Simulation summary

With LDA, we obtain for Ba3Gd2P4S16 (space group Pbcn) a volume of 23.2 Å³ per atom. In experiments on it, the volume is 24.87 Å³/atom (293 K, diffraction).
Calculations on B6O (space group R-3m) with B3LYP yield a volume of 7.3 Å³ per atom. In the lab, it shows a volume of 7.34 Å³/atom (diffraction).
With BEEF-vdW, we obtain for trimanganese tetraoxide (space group I4_1/amd) a volume of 11.7 Å³ per atom. Experiment gives it a volume of 11.25 Å³/atom (295 K, diffraction).
With revTPSS, we obtain for tugarinovite (molybdenum dioxide) a volume of 11.0 Å³ per atom. As measured, it has a volume of 10.83 Å³/atom (diffraction).
Calculations on K2Ca(CO3)2 (space group R-3m) with MS2 yield a volume of 13.8 Å³ per atom. In the lab, it shows a volume of 13.80 Å³/atom (diffraction).
Calculations on t-zirconium dioxide with BLYP yield a volume of 12.0 Å³ per atom. In experiments on it, the volume is 11.16 Å³/atom (diffraction).
Calculations on tetragonal tin monoxide with PET-OMATPES (a learned potential that was trained on r2SCAN), at its own relaxed structure and not DFT's yield a volume of 17.7 Å³ per atom. Experimentally, SnO (P4/nmm) has a volume of 17.48 Å³/atom (diffraction).
With r2SCAN+rVV10, we obtain for Ba4Ru3O10 (space group Cmce) a volume of 14.6 Å³ per atom.